ordered Mg0.5Zn0.5Si0.5Ge0.5O3 [R3] by DFT-LDA (remark: doubtful: it includes the strain energy of another functional's geometry) → MgZnGe2O6–MgZnSi2O6 mixing energy (R3 endmembers as reference) 4.930 meV/atom
Mg2AsI [P3m1], neutral I vacancy, 36-atom cell by DFT (PBEsol) (remark: doubtful: the moment doesn't fit the electron count, so bands are partly filled on this k-mesh) → theoretical width of the largest electronic gap close to E_F 0.798 eV, theoretical energy of the lowest unoccupied state relative to the highest occupied state 0.000 eV
ordered Hf3TaTe0.5S0.5Se7, neutral hafnium vacancy defect (site 4 of 4) in a sheet, 24-atom cell, μ_i = μ_i(pure element) by DFT (PBEsol) (remark: doubtful: it includes the strain energy of another functional's geometry) → ΔE_f 5.39 eV
cubic gallium(III) nitride, (110) slab, t_film = 8.1 Å by DFT (PBEsol) → VBM depth below vacuum 5.80 eV [measured: GaN (P63mc): ionisation energy = 7.5 eV (p-type; sum of electron affinity and band gap)]
Sc2Sb2S3Te3 [Cm] by PBE+D3(BJ) → average layer-to-layer distance 9.672 Å
Ag2CuSn [P21/m], (010) slab, t_film = 4.6 Å by DFT (PBEsol) → electronic density of states near the Fermi level (within about 0.2 eV) 0.519 states/eV per atom
CdPTe3 [R-3], two-dimensional structure, thickness of 2 layers by rev-vdW-DF2 → effective mass of electrons 0.11 m0
Si9C8N [Cm], middle pair by optB88-vdW → theoretical width of the largest electronic gap close to E_F 2.693 eV, theoretical energy of the lowest unoccupied state relative to the highest occupied state 0.000 eV
NbWSe4 [P-6m2], neutral niobium vacancy defect, 24 atoms per supercell by r2SCAN meta-GGA → electronic density of states near the Fermi level (within about 0.4 eV) 0.273 states/eV per atom
ordered Sn0.2Si0.3Ge0.5 [Imm2], substitutional phosphorus on the germanium site (next to 4 Si), 4% P doping by DFT (PBE) → cell length a 4.119 Å, lattice parameter b 20.75 Å, c lattice constant 5.841 Å, mean distance between the dopant and its 4 nearest neighbours 2.418 Å, per-atom volume change ΔV/V_0 0.242 %
CaNiPI [R3m], sheet, 2 layers by PBE+D3(BJ) (remark: doubtful) → electron work function 5.33 eV
TiNbSi4 [F222], (110) slab, t_film = 8.3 Å by DFT (PBE) → electron work function 4.23 eV
GeNiSi, (110) film, about 8 Å thick by AM05 → electron work function 4.64 eV
Si5C [P-6m2], neutral silicon vacancy defect (site 4 of 5), 36 atoms per supercell by r2SCAN meta-GGA → largest displacement of a host atom 0.448 Å
Hf3As2S3 [P-62m] by optB88-vdW → atomic volume 20.7 Å3/atom
beta-silicon nitride, (0001) slab, t_film = 5.9 Å by DFT-LDA → theoretical direct band gap 2.468 eV [measured: bulk Si3N4 (cubic spinel, Fd-3m): band gap = 4.8 eV (powder, soft X-ray absorption and emission spectroscopy)]
TiSnSi2O8 [P3m1] by r2SCAN meta-GGA (remark: doubtful: it includes the strain energy of another functional's geometry) → TiSi3O8–TiSn3O8 mixing energy (P3m1 endmembers as reference) -0.933 meV/atom
ordered Si0.5Ge0.5 [C2/c], (001) slab, d_slab = 7.2 Å, hydrogen termination by r2SCAN meta-GGA → EA 3.48 eV
orthorhombic MgSiN2 [Pna21], (100) surface, 13.2 Å film by DFT (PBE) (remark: doubtful: it includes the strain energy of another functional's geometry) → surface energy γ 1.88 J m-2
ordered NiGe0.5Si0.5 [Pmm2], (110) slab, t_film = 9.1 Å by DFT (PBEsol) (remark: doubtful: it includes the strain energy of another functional's geometry) → surface energy γ 1.03 J m-2
ordered In0.5Al0.5N [R3m], (11-20) slab, t_film = 8.3 Å by HSE06@PBE → theoretical VBM–CBM gap 1.90 eV [measured: In0.5Al0.5N (alloy, wurtzite, P63mc): optical gap = 2.56 eV (film, sputtered on sapphire, degenerate n-type 10^20-10^21 cm-3, Burstein-Moss shifted)]
ordered Ba0.25Sr0.75F2 [Pm-3m], neutral hydrogen interstitial, 24-atom cell, μ_i = μ_i(pure element) by BLYP (remark: doubtful: it includes the strain energy of another functional's geometry) → ΔE_f 2.67 eV
InGaAlN3 [P21] by PBE+D3 (remark: doubtful: it includes the strain energy of another functional's geometry) → E_form -0.77 eV atom⁻¹
MgZn2CdO4 [Pm] by SevenNet-l3i5+D3(BJ) (machine-learned potential) → atomic volume 13.1 Å3/atom